Simulation summary

VMo intermetallic, (001)-oriented slab, roughly 12 Å in thickness, a {100} face of the cubic parent, outermost molybdenum substituted with chromium
functional: PBEsol+SOC
remark: doubtful
work function: 3.85 eV

barium scandium gold oxide (Ba2ScAuO6) (Fm-3m), substitutional N impurity at the O site, 1/24 substitution
functional: DFT-PBEsol
total magnetic moment per cell: 1 μ_B
maximum spin magnetic moment on a single atom: 0.622 μ_B

In2Ga2S3Se3 (R3), neutral S-on-Se antisite defect, 40-atom supercell, elemental reference states
functional: DFT (LDA)
remark: doubtful: it includes the strain energy of another functional's geometry
formation energy: -0.33 eV

Hf6PtTe2 (P-62m)
functional: DFT-PBEsol
density of states N(E) averaged over approximately EF ± 0.2 eV: 0.532 states/eV per atom
Voigt–Reuss–Hill shear modulus: 58.88 GPa
Hill Young's modulus EH: 155.0 GPa
c11: 220.4 GPa
c12: 103.1 GPa
c13: 107.2 GPa

palladium nickel fluoride (PdNiF6) (R-3), (11-20) face, 12.3 Å thick layer
functional: TASK
net spin moment: 0.25 μB/atom

rutile-type RuO2
functional: DFT-HSE06
bulk modulus: 302 GPa
experiment: bulk modulus 270 GPa (single crystal, high-pressure single-crystal X-ray diffraction)

(110)-oriented thortveitite-type Ca2As2O7 surface (C2/m), 11.1 Å thick layer
functional: DFT-PBEsol
remark: doubtful: the cells may differ in a second way, such as a distortion that only some of them made, so their differences needn't come from the stated change
surface energy σ: 0.51 J m⁻²

Sn5S6Se4 (P-3m1), neutral S-site vacancy (site 2 of 3), 45-atom supercell, elemental reference states
functional: HSE06+D3(BJ)
remark: doubtful: it includes the strain energy of another functional's geometry
formation energy: 1.92 eV

CrPt5 intermetallic, (010)-oriented slab, thickness ~12 Å, Au replacing the outermost Pt atoms
functional: DFT (LDA)
density of states N(E) averaged over approximately EF ± 0.2 eV: 0.971 states/eV per atom
spin polarization near EF: 49.70 %
maximum spin magnetic moment on a single atom: 2.795 μ_B

Pd3Ag7 (P-1), Cd substituting for Ag (site 3 of 4), 1 in 21
functional: DFT-r2SCAN
substitution energy: -0.61 eV

gold indium antimonide (AuInSb) (F-43m), (110) face, 11.8 Å thick layer
functional: WC
work function: 4.33 eV

scheelite-type SrMoO4 (I41/a), As substituting for Mo, 1 in 4
functional: optB88-vdW
total magnetic moment per cell: 1 μ_B
maximum spin magnetic moment on a single atom: 0.195 μ_B